## tetragonal Nb3Sc2Zn [No. 123]
r2SCAN meta-GGA results
volume per atom: 19 A^3/atom

## tetragonal MoPt3Zn2 [No. 123]
HSEsol results
volume per atom: 14 A^3/atom

## Mg3VO4 [P2/c], -3.6% biaxial strain in the (100) plane
r²SCAN+rVV10 results
volume per atom: 9 A^3/atom

## orthorhombic Al2B4N3P3 [No. 21]
GGA-PBEsol results
volume per atom: 10 A^3/atom

## tetragonal Cs2AlCl5 [No. 107]
GGA-PBEsol results
volume per atom: 33 A^3/atom

## KErS2 [R-3m]
HSE06 hybrid DFT results
remark: not the ground state
volume per atom: 26 A^3/atom
observed: volume 25.17 Å³/atom (296 K, diffraction)

## trigonal ZnCdSe2 [No. 156], 2/2 superlattice
PET-OMAD-S+D3(BJ) (machine-learned potential) results
volume per atom: 24 A^3/atom

## γ-trigermanium tetranitride [No. 227], +2% [001] uniaxial strain
Hartree-Fock results
volume per atom: 10 A^3/atom

## rhombohedral Mg2Zn3S3Te2 [No. 160], +2% [1-100] uniaxial strain
GGA-PBEsol results
volume per atom: 24 A^3/atom

## tetragonal Fe4CoSn [No. 123]
r2SCAN meta-GGA results
volume per atom: 13 A^3/atom

## monoclinic Zr2CoSi2 [No. 12], +1.6% [010] uniaxial strain
GGA-PBEsol results
volume per atom: 16 A^3/atom

## Li2O [Fm-3m]
optB88-vdW results
volume per atom: 8 A^3/atom
observed: volume 8.23 Å³/atom (diffraction)

## InGaAlAs3 [Cc]
MACE-MPA-0 (machine-learned potential) results
volume per atom: 25 A^3/atom

## InAl2 [I4/mmm]
AM05 results
volume per atom: 19 A^3/atom

## β-moly disilicide
HISS results
volume per atom: 13 A^3/atom
observed: MoSi2 (I4/mmm): volume 13.42 Å³/atom (diffraction)

## rhombohedral PbB2SiO6 [No. 148]
r2SCAN meta-GGA results
volume per atom: 10 A^3/atom

## γ′-TiCo3, (110)-plane biaxial strain: +2.4%
PET-OMat-S (machine-learned potential) results
volume per atom: 12 A^3/atom
observed: unstrained TiCo3 (Pm-3m): volume 11.38 Å³/atom (diffraction)

## tetragonal ZnAgCu [No. 107]
HSE06 hybrid DFT results
volume per atom: 15 A^3/atom

## tetragonal LaAuZn2Sn [No. 107]
SG4 results
volume per atom: 21 A^3/atom

## SrZrO3 [R3c]
GGA-PBEsol results
volume per atom: 14 A^3/atom
observed: SrZrO3 (Pnma): volume 13.79 Å³/atom (diffraction)

## orthorhombic TiTa2W3 [No. 35]
DFT-LDA results
volume per atom: 16 A^3/atom

## tetragonal Ag2CuTaTe4 [No. 111]
PET-OMAD-S (machine-learned potential) results
volume per atom: 29 A^3/atom

## TaAu [Pmma]
GGA-PBEsol results
volume per atom: 17 A^3/atom

## tetragonal GaAl3As4 [No. 115]
GGA-PBEsol results
volume per atom: 23 A^3/atom